compound  symmetry  functional  remark  V/N [Å³/atom]  measured
La3Pd2Sn4  C2/m, #12  PET-OMat-S (machine-learned potential)  -  26.7  -
Zr2WCr3  R-3m  PET-OMat-S (machine-learned potential)  -  16.0  -
Sr8Mg  I4/mmm  r2SCAN meta-GGA  -  51.3  -
In3Ga3N5As  Cm, #8  PET-OMat-S (machine-learned potential)  -  15.6  -
NiAu2Zn  P4mm, #99  r2SCAN+rVV10  -  14.4  -
ZrPt4Hg2Au2  Imm2, #44  DFT (PBEsol)  -  17.0  -
Pd4PtTe  C2/m, #12  DFT (PBEsol)  -  15.6  -
Co2PdNi5  R3m  PET-OMat-S (machine-learned potential)  -  11.5  -
Sr3Ir2Ga4  C2/m  DFT (PBEsol)  -  22.8  -
Ti4SnBiN2  P-6m2  r2SCAN meta-GGA  -  15.0  -
Pt3Ni2Al3  P4mm, #99  DFT (PBEsol)  -  13.6  -
Zr3SiN  Cmcm, #63  PET-MAD-S 1.6 (machine-learned potential)  -  16.7  -
HgZn2Te3  I-4m2, #119  Stillinger-Weber (force field)  -  30.1  -
ZrNi2Sn  Fm-3m, #225  BEEF-vdW  -  15.9  volume = 15.38 Å³/atom (diffraction)
TlSe-type InGaSe2  I4/mcm  DFT (PBEsol)  -  24.8  -
Cu2HfS2Se  C2/m  HSE06 hybrid DFT  -  20.3  -
Ca2MgV2O8  R-3m, #166  SevenNet-l3i5 (machine-learned potential)  -  13.1  -
Hf2NbAg  P4/mmm  r2SCAN meta-GGA  -  19.7  -
FeSeS  P2_13, #198  PET-OMat-S (machine-learned potential)  -  14.5  -
Sr3SSe2  Immm, #71  WC  -  28.8  -
K2PbSnAs2  P3m1, #156  HSE06 hybrid DFT  -  32.7  -
NaHgSe  C2/m, #12  DFT (PBEsol)  doubtful: it relaxed to a cell whose proportions differ from the given one's by over 8%  27.5  -
La2NiAl4Ge2  I4/mmm, #139  r2SCAN+rVV10  -  20.0  -
HfZrPd2Ge4  P4mm, #99  SevenNet-0 (machine-learned potential)  -  17.5  -